First-principles data

PBE+D3(BJ) gives MoSSe (No. 186) ([1-100] axis strained uniaxially by +0.8%) a mean atomic volume of 18.5 A^3/atom.
DFT-PBE predicts that PbVCSn (No. 25) has a mean atomic volume of 22.9 A^3/atom.
DFT (LDA) gives HfPtSe₄ (No. 12) (-0.8% isotropic strain within the (100) plane) a mean atomic volume of 22.1 A^3/atom.
PET-MAD-S 1.6 (machine-learned potential) gives SnPb2S3 (Immm) (+4.5% biaxial strain in the (001) plane) a mean atomic volume of 27.5 A^3/atom.
MACE-MPA-0 (machine-learned potential) gives WP (P63mc) a mean atomic volume of 15.9 A^3/atom. In experiments on WP (Pnma), the volume is 14.39 Å³/atom (diffraction).
PET-OMAD-S (machine-learned potential) predicts that ZnNiPCl (I-4m2) (at 6 GPa) has a mean atomic volume of 15.3 A^3/atom.
CHGNet 0.3.0 (machine-learned potential) predicts that Fe₃TlTe₃ (No. 176) ([0001] axis strained uniaxially by +2.4%) has a mean atomic volume of 24.1 A^3/atom. Experiment gives unstrained Fe3TlTe3 (P63/m) a volume of 22.84 Å³/atom (diffraction).
DFT (r2SCAN) predicts that CoSO4 (Cmcm) (no spin) has a mean atomic volume of 10.1 A^3/atom. Measurements on CoSO4 (Pnma) find a volume of 11.45 Å³/atom (diffraction).
SevenNet-0 (machine-learned potential) predicts that Cd₃Zn₅S₅Se₃ (No. 8) has a mean atomic volume of 23.6 A^3/atom.
PET-OMAD-S (machine-learned potential) gives LaScBiAlO₆ (No. 146) a mean atomic volume of 13.0 A^3/atom.
DFT-PBE gives ScAu₂CrO₄ (No. 164) a mean atomic volume of 13.2 A^3/atom.
vdW-DF2 gives BaHgO₂ (No. 152) a mean atomic volume of 21.6 A^3/atom. When BaHgO2 (P6322) is measured, the volume is 20.59 Å³/atom (diffraction).
DFT (LDA) predicts that Sc₃B₅N₈ (No. 156) has a mean atomic volume of 9.6 A^3/atom.
MACE-MPA-0 (machine-learned potential) predicts that Bi₄S₃Te₃ (No. 71) has a mean atomic volume of 30.3 A^3/atom.
DFT-PBE gives TiVO₄ (No. 119) ([001] axis strained uniaxially by +1.2%) a mean atomic volume of 11.4 A^3/atom.
DFT-PBEsol predicts that Sc₄AlN₅ (No. 71) (+4.5% isotropic strain within the (001) plane) has a mean atomic volume of 11.5 A^3/atom.
PET-OMat-S (machine-learned potential) predicts that ZrSiC₂ (No. 186) has a mean atomic volume of 13.6 A^3/atom.
GFN1-xTB (tight binding) predicts that B₆N₅P (No. 189) has a mean atomic volume of 9.9 A^3/atom.
DFT-PBE predicts that NbWV₂O₈ (No. 10) ([100] axis strained uniaxially by -1%) has a mean atomic volume of 11.0 A^3/atom.
PBE+rVV10L predicts that trigonal Te (P3121) (at 3 GPa) has a mean atomic volume of 30.9 A^3/atom. Experimentally, Te (P3121) at ambient pressure has a volume of 33.94 Å³/atom (diffraction).
DFT-PBE gives Hf2SnSiO8 (I-4m2) (-1.5% biaxial strain in the (001) plane) a mean atomic volume of 11.9 A^3/atom.
LAK predicts that cubic cobalt(II) oxide (No. 225) (remark: not the ground state) has a mean atomic volume of 9.7 A^3/atom. Experiment gives it a volume of 9.68 Å³/atom (diffraction).
Tersoff (force field) gives Ge₃Si (No. 12) ([001] axis strained uniaxially by +3%) a mean atomic volume of 22.3 A^3/atom.
GFN1-xTB (tight binding) gives Ti₂CN (No. 166) ([1-100] axis strained uniaxially by +3%) a mean atomic volume of 9.6 A^3/atom.